Bi2MnFeO6 (space group Pc, no. 7) was studied in r2SCAN+U+rVV10, where its net spin moment equals 0.00 μB/atom.
Within r2SCAN meta-GGA, Li2GeAs2 (space group C2/c, no. 15) is found to have an average volume per atom of 21.0 Å³/atom.
Within r2SCAN meta-GGA, TlGaF6 (space group R-3, no. 148) is found to have a calculated band gap E_g of 3.62 eV.
RuRh3Ga4 (space group Im-3m) was studied in r2SCAN meta-GGA, where its net spin moment equals 0.00 μB/atom.
PrNiGe (space group I41md, no. 109) was studied in GGA-PBE, where its bulk elastic modulus equals 92 GPa.
Within r2SCAN+rVV10, BaPb3 (space group Pm-3m, no. 221) (no spin) is found to have an E_f of -0.48 eV atom⁻¹. When BaPb3 (R-3m) is measured, the formation enthalpy is -176 kJ/mol, or -0.456 eV/atom.
Zn2MnPI3 (space group Pmm2, no. 25) was studied in r2SCAN meta-GGA, where its calculated band gap E_g equals 0.95 eV.
fct iron platinum was studied in r2SCAN meta-GGA, where its average volume per atom equals 13.9 Å³/atom. In the lab, FePt (P4/mmm) shows a volume of 13.70 Å³/atom (diffraction).
Within GGA-PBEsol, Na2BeC4 (space group P42/nmc, no. 137) is found to have a calculated lowest direct bandgap of 3.77 eV.
thallium selenate (space group P-3m1, no. 164) was studied in r2SCAN+rVV10, where its shear modulus equals 8 GPa and its Young modulus equals 23 GPa.
TlFe2VS4 (space group Cm) was studied in r2SCAN+rVV10, where its max. atomic moment equals 2.85 μ_B, its magnetisation μ_0M equals 0.00 T and its energy of the lowest non-ferromagnetic order relative to the ferromagnetic state equals -57 meV per magnetic atom.
cesium telluride (space group Fm-3m, no. 225) was studied in r2SCAN+rVV10, where its E_f equals -1.24 eV atom⁻¹. Experiment gives Cs2Te (Pnma) a formation enthalpy of -361.42 kJ/mol (solution calorimetry).
Within HSE06 hybrid DFT, ZnPS3 (space group I41) is found to have a calculated band gap E_g of 4.02 eV. Experiment gives ZnPS3 (C2/m) a band gap of 3.3 eV (optical absorption).
NiAs-type cobalt monoantimonide was studied in r2SCAN meta-GGA, where its average volume per atom equals 16.7 Å³/atom. In the lab, CoSb (P63/mmc) shows a volume of 17.03 Å³/atom (diffraction).
Within r2SCAN meta-GGA, Ca3Pb3Ir2O12 (space group P1) is found to have a max. atomic moment of 0.97 μ_B, a magnetisation μ_0M of 0.00 T and a magnitude of the spin polarisation P at the Fermi energy of 4 %.
Within r2SCAN+rVV10, CrSbTe (space group P21/c, no. 14) (remark: the magnetic order is undecided) is found to have a max. atomic moment of 3.08 μ_B, a magnetisation μ_0M of 0.47 T, a magnitude of the spin polarisation P at the Fermi energy of 82 % and an energy of the lowest non-ferromagnetic order relative to the ferromagnetic state of 2.4 meV per magnetic atom.
LiS·H2O (space group Immm, no. 71) was studied in r2SCAN meta-GGA, where its density equals 1.19 g/cc, its energy relative to the most stable decomposition products equals 48 meV/atom and its cohesive energy per atom equals 3.44 eV atom⁻¹.
Within r2SCAN linear response, mean field, CaCoN (space group P4/mmm) (transition: Néel) is found to have a linear-response MFA antiferromagnetic transition temperature T_N of 1349 K.
Mg(OH)2 (space group P41212) was studied in r2SCAN+D3, where its E_f equals -1.87 eV atom⁻¹. Experimentally, Mg(OH)2 (P-3m1) has a formation enthalpy of -924.2 kJ/mol (298 K, crystalline).
V2FeB2 (space group P4/mbm) was studied in r2SCAN meta-GGA, where its degree of spin polarisation of a current flowing in the best direction equals 0.0 %, its largest altermagnetic splitting between spin-up and spin-down bands equals 0.23 eV, its mean altermagnetic band splitting equals 0.031 eV and its stabilization energy of the best altermagnetic state over the best non-altermagnetic state equals 13.3 meV per magnetic atom.
Within r2SCAN+U, MnCr2O6 (space group P-1, no. 2) is found to have an average volume per atom of 9.9 Å³/atom.
barium disulfide (space group C2/c, no. 15) was studied in r2SCAN meta-GGA, where its average volume per atom equals 29.8 Å³/atom. Experiment gives it a volume of 29.04 Å³/atom (diffraction).
Ba(PF6)2 (space group P-3m1) was studied in r2SCAN+rVV10, where its density equals 3.58 g/cc, its energy relative to the most stable decomposition products equals 11 meV/atom and its cohesive energy per atom equals 4.50 eV atom⁻¹.
Within r2SCAN+U, Ac4NiPdO8 (space group Cmmm) is found to have an E_f of -2.84 eV atom⁻¹.